r2SCAN predicts that InGa3PBi3 (space group Pmm2) (on the lattice of InGa3PSb3) has a D(E) averaged from about 0.2 eV below to about 0.2 eV above EF of 0.067 states/eV per atom. PBEsol gives AgCaAsO4 (space group I-4) a bulk modulus B of 43 GPa. r2SCAN predicts that wurtzite MgTe has a lowest q = 0 optical phonon frequency ν_opt (minus sign if imaginary) of 41.86 1/cm, a lattice thermal conductivity at 300 K, averaged over x, y and z of 16.19 W/(m K), a phonon thermal conductivity perpendicular to the c-axis at 300 K of 15.13 W/(m K), a lattice thermal conductivity κL along c at 300 K of 18.31 W/(m K) and a Tr(κL)/3 at 300 K with zero isotopic mass variance of 17.12 W/(m K). MACE-MPA-0 (machine-learned potential) gives CdSnPAs (space group R3m) a Voigt–Reuss–Hill shear modulus of 15.53 GPa, a Young's modulus E in the Hill approximation of 41.82 GPa, a C11 of 83.25 GPa, a C12 of 48.14 GPa, a C13 of 21.96 GPa and a C33 of 67.68 GPa. PET-MAD-S 1.6 (machine-learned potential) predicts that TaVMoRu (space group P4mm) has a C44 of 80.95 GPa, a Poisson's ratio (Hill) of 0.289, a longitudinal sound speed in the polycrystalline material of 5.266 km s⁻¹, a shear sound speed (polycrystalline) of 2.869 km s⁻¹ and a θD from elastic constants of 385.4 K. PBEsol gives K2Li4BiSb (space group Pmm2) (-2.25% uniaxial strain along [001]) a volume per atom of 27.3 Å3/atom. HSE06 predicts that BaSr2NiS3O (space group C2/c) has a max. atomic spin moment ms of 1.472 Bohr magnetons. r2SCAN predicts that ScZrN (space group P-6m2) (-0.75% biaxial strain in the (11-20) plane) has a lattice strain Δd/d0 of the (11-20) planes of 0.328 %. HISS gives MnBi2O6 (space group P-31m) (remark: not the ground state) a net spin moment of 0.56 μ_B/atom. r2SCAN gives Na2LaInTe4 (space group P2/m) a lowest q = 0 optical phonon frequency ν_opt (minus sign if imaginary) of 24.10 1/cm. PET-OMAD-S (machine-learned potential) gives MgAl2O4 (space group R3m) a lattice thermal conductivity at 300 K, averaged over x, y and z of 24.15 W/(m K), a phonon thermal conductivity perpendicular to the c-axis at 300 K of 22.52 W/(m K), a lattice thermal conductivity κL along c at 300 K of 27.41 W/(m K) and a Tr(κL)/3 at 300 K with zero isotopic mass variance of 24.37 W/(m K). When MgAl2O4 (spinel, Fd-3m) is measured, the thermal conductivity is 14.6 W/(m K) (298 K), the thermal conductivity is 15.1 W/(m K) (ceramic) and the thermal conductivity is 14.6 W/(m K) (300 K). r2SCAN+SOC predicts that CaLuRh2 (space group P4/mmm) (remark: doubtful) has a D(E) averaged from about 0.2 eV below to about 0.2 eV above EF of 0.371 states/eV per atom and a ⟨vF⟩ of 6.737 10⁵ m/s. PET-OMat-S (machine-learned potential) predicts that Ag4BC (space group P4/mmm) has a volume per atom of 14.9 Å3/atom. PBEsol gives BaCaAu2Ag2 (space group P-3m1) a ΔEf of -0.50 eV atom⁻¹. PBEsol predicts that TaSn2S2Se4 (space group P3m1) has a D(E) averaged from about 0.2 eV below to about 0.2 eV above EF of 0.312 states/eV per atom. PBEsol gives InNbO4 (space group F-43m) a volume per atom of 29.3 Å3/atom. Experiment gives InNbO4 (P2/c) a volume of 11.96 Å³/atom (diffraction). SevenNet-l3i5 (machine-learned potential) predicts that KMgZnBO3Br2 (space group R3) has a volume per atom of 23.8 Å3/atom. r2SCAN+rVV10 predicts that Fe9Al2Zn (space group P-3m1) has a volume per atom of 12.0 Å3/atom. AK13 gives SnCd2Hg2Se5 (space group I-4m2) (remark: doubtful) a direction-averaged optical dielectric constant of 7.555 and a polarization-averaged long-wavelength refractive index of 2.749. PBEsol gives SnPtS4 (space group Imma) a bulk modulus B of 45 GPa. PBEsol gives TiMo5 (space group P-3m1) a phonon-limited basal-plane resistivity at 300 K of 5.452 micro-ohm cm, a phonon-limited resistivity along the c axis at 300 K of 6.226 micro-ohm cm, an electron-phonon coupling strength λ of 0.265 and an electron mean free path at 300 K of 15.22 nm. rVV10 gives HfS2 (space group R-3m) a lowest q = 0 optical phonon frequency ν_opt (minus sign if imaginary) of 133.2 1/cm, a lattice thermal conductivity at 300 K, averaged over x, y and z of 9.249 W/(m K), a phonon thermal conductivity perpendicular to the c-axis at 300 K of 12.65 W/(m K) and a Tr(κL)/3 at 300 K with zero isotopic mass variance of 9.292 W/(m K). SevenNet-0+D3(BJ) (machine-learned potential) predicts that Sr2Ca4GeO8 (space group I4/mmm) has a shear sound speed (polycrystalline) of 3.821 km s⁻¹ and a θD from elastic constants of 513.6 K. HISS predicts that Nb2TiMo (space group Cmm2) (on the lattice of Nb2WMo) has a theoretical energy band gap of 0.00 eV. BLYP gives ZnCN2 (space group I-42d) (-1.5% uniaxial strain along [110]) a theoretical direct band gap of 3.959 eV. rVV10 gives PdSeO3 (space group P21/m) (-2.4% biaxial strain in the (001) plane) (remark: without LO-TO splitting) a maximum zone-center phonon frequency (no LO-TO splitting) of 699 1/cm. MS2 predicts that InBr2I (space group P63/mmc) (remark: doubtful: it includes the strain energy of another functional's geometry) has a ΔEf of -0.40 eV atom⁻¹. PBEsol gives RbLiCdO2 (space group P3m1) a theoretical direct band gap of 1.237 eV. r2SCANh predicts that Sc2BAlN4 (space group P3m1) has a theoretical energy band gap of 3.58 eV. r2SCAN+D4 predicts that SrGaB2O6 (space group R-3) (+1% biaxial strain in the (0001) plane) has a D(E) averaged from about 0.2 eV below to about 0.2 eV above EF of 0.750 states/eV per atom, an elastic strain energy of 1.454 meV atom⁻¹ and a mean in-plane normal stress in the tension-positive convention of 2.032 GPa. AFQMC gives NaBaAlH6 (space group F-43m) a cohesive energy per atom of 2.699 eV atom⁻¹. r2SCAN predicts that In2Al5As7 (space group R3m) (remark: doubtful) has an electron band mass of 0.34 mₑ.